Calculated properties

| Formula | Symmetry | Case | Theory | Remark | Result | experiment |
|---|---|---|---|---|---|---|
| In2Te5 | C2/m | - | HSE06+D3 | - | volume 35.4 Å³ per atom | In2Te5 (C2/c): volume 35.19 Å³/atom (diffraction) |
| Fe$_3$In | P6$_3$/mmc, #194 | - | MACE-MPA-0 (machine-learned potential) | - | formation energy 0.15 eV per atom | - |
| MoCuAl$_4$(101) surface | P4/mmm, #123 | 16.9 Å thin film | r2SCAN+SOC | - | density of states within about 0.2 eV of the Fermi level 0.549 states/eV per atom | - |
| K$_2$Li$_2$HfSe$_4$ | C2/m, #12 | - | PET-MAD-S 1.6 (machine-learned potential) | - | shear modulus (Hill average) 21.52 GPa; Young's modulus (Hill average) 53.12 GPa; Poisson's ratio (Hill average) 0.234; longitudinal speed of sound in a polycrystal 3.721 km/s; transverse speed of sound in a polycrystal 2.193 km/s; elastic Debye temperature 250.2 K | - |
| Zn$_2$OS | I$\bar{4}$2d, #122 | - | optB86b-vdW | - | mean electron effective mass 0.15 electron masses | - |
| Sr$_2$CaSbBr$_3$ | P4/mmm, #123 | neutral Ca vacancy, simulation box of 28 atoms | r2SCAN | doubtful: the moment doesn't fit the electron count, so bands are partly filled on this k-mesh | net spin moment of the cell 1.332 μB; largest spin moment on one atom 0.296 μB | - |
| RuIr$_8$(110) surface | I4/mmm, #139 | 11.5 Å thin film | SevenNet-0 (machine-learned potential) | - | surface energy 2.71 J/m² | - |
| CoNiCuAl | F$\bar{4}$3m, #216 | - | MACE-MPA-0 (machine-learned potential) | - | bulk modulus 168 GPa | - |
| Y$_2$PdAuAl$_4$(010) surface | Amm2, #38 | 6.5 Å thin film | r2SCAN | - | surface energy 1.55 J/m² | - |
| MgPd$_3$Cu$_2$ | P$\bar{3}$m1, #164 | - | PBEsol | - | volume 13.6 Å³ per atom | - |
| Al8PAs5Sb2 | Pm | neutral Sb-on-As antisite (site 4 of 5), 48-atom cell, from the pure elements | HSE06 | doubtful: it includes the strain energy of another functional's geometry | formation energy 0.80 eV | - |
| Ba$_2$Sc$_2$O$_5$ | Pbam, #55 | P incorporated on the O sublattice (site 2 of 3), sublattice concentration 1/20 | mTASK | - | net spin moment of the cell 1 μB; largest spin moment on one atom 0.392 μB | - |
| Si4CGe3 | P3m1 | (11-20) surface, 9.2 Å film | rev-vdW-DF2 | - | ionization potential 5.02 eV | - |
| NaAg$_3$TiSe$_4$ | P$\bar{4}$3m, #215 | Sb incorporated on the Se sublattice, sublattice concentration 1/16 | r2SCAN | - | lattice constant a 6.256 Å; mean distance from the doped site to its 5 nearest neighbours 2.794 Å; change in volume per atom 0.784 % | - |
| Ti4MoRh11 | Ama2 | far pair | HSE06 | doubtful: it includes the strain energy of another functional's geometry | interaction energy of the pair (negative for attraction) 0.417 eV | - |
| K$_4$ThO$_4$(010) surface | C2/m, #12 | 7.5 Å thin film | PBEsol | - | electron affinity 1.35 eV | - |
| Ir$_4$Bi$_3$AsS$_4$ | R3, #146 | - | r2SCAN | - | bulk modulus 143 GPa | - |
| Sc$_3$RhAl$_3$Sn$_2$(10$\bar{1}$0) surface | P$\bar{6}$2m, #189 | 12.0 Å thin film | HISS | - | work function 3.75 eV | - |
| ZrTi$_3$Nb$_3$ | P2$_1$/m, #11 | - | r2SCAN | - | shortest distance between two atoms 2.654 Å | - |
| Zn3N2 | Ia-3 | Ge substituting for Zn, 1 in 24 | vdW-DF3-opt1 | - | calculated gap between filled and empty levels 0.000 eV | - |
| Cs$_2$PdSe$_2$ | Pbam, #55 | - | HSE06 | - | shear modulus (Hill average) 10.29 GPa; Young's modulus (Hill average) 27.30 GPa; Poisson's ratio (Hill average) 0.326; longitudinal speed of sound in a polycrystal 2.736 km/s; transverse speed of sound in a polycrystal 1.390 km/s; elastic Debye temperature 144.5 K | - |
| Ti2TlC | P63/mmc | B substituting for C, 1 in 8 | r2SCAN | - | lattice constant a 3.173 Å; lattice constant c 14.16 Å; mean distance from the doped site to its 6 nearest neighbours 2.180 Å; change in volume per atom 0.894 % | - |
| Ba$_2$Nb$_5$O$_9$ | P4/mmm, #123 | Ca incorporated on the Ba sublattice, sublattice concentration 1/4 | r2SCAN | - | lattice constant a 4.170 Å; lattice constant c 12.16 Å; mean distance from the doped site to its 12 nearest neighbours 2.891 Å; change in volume per atom -1.135 % | - |
| FePt2Ni | C2/m | - | PBEsol | - | density of states within about 0.4 eV of the Fermi level 0.962 states/eV per atom; spin polarisation near the Fermi level -50.59 %; shear modulus (Hill average) 105.6 GPa; Young's modulus (Hill average) 276.6 GPa; largest spin moment on one atom 3.177 μB; Poisson's ratio (Hill average) 0.309 | - |
| Pd$_3$Cu(0001) surface | P6$_3$/mmc, #194 | 8.9 Å thin film | HSE06 | - | density of states within about 0.2 eV of the Fermi level 0.630 states/eV per atom | - |
| CaPtPdGa$_2$ | P4/nmm, #129 | - | PBEsol | - | formation energy -0.83 eV per atom | - |
| MnPtNi$_2$N | P4/mmm, #123 | Fe incorporated on the Mn sublattice, sublattice concentration 1/8 | r2SCAN | - | substitution energy 0.80 eV | - |
| MgTaN$_2$(101) surface | I4$_1$/amd, #141 | 11.5 Å thin film | HSEsol+SOC | - | calculated band gap 0.00 eV | - |
| Ti$_2$In | Cmcm, #63 | Mg incorporated on the In sublattice, sublattice concentration 1/12 | HISS | - | density of states within about 0.4 eV of the Fermi level 0.536 states/eV per atom | - |
| PtCoO$_2$ delafossite | - | Mn incorporated on the Co sublattice, sublattice concentration 1/7 | r2SCAN | - | density of states within about 0.4 eV of the Fermi level 0.264 states/eV per atom; spin polarisation near the Fermi level 32.89 %; net spin moment of the cell 3.875 μB | - |
| NaCdAs(110) surface | F$\bar{4}$3m, #216 | 13.8 Å thin film | HISS | - | electron affinity 3.17 eV | - |
| ReS2Se6W3 | No. 6 | neutral missing W atom (v(W)) (site 1 of 3), 24 atoms per supercell, pure elements as reference | PET-OMAD-S (machine-learned potential) | doubtful: it includes the strain energy of another functional's geometry | formation energy 4.88 eV | - |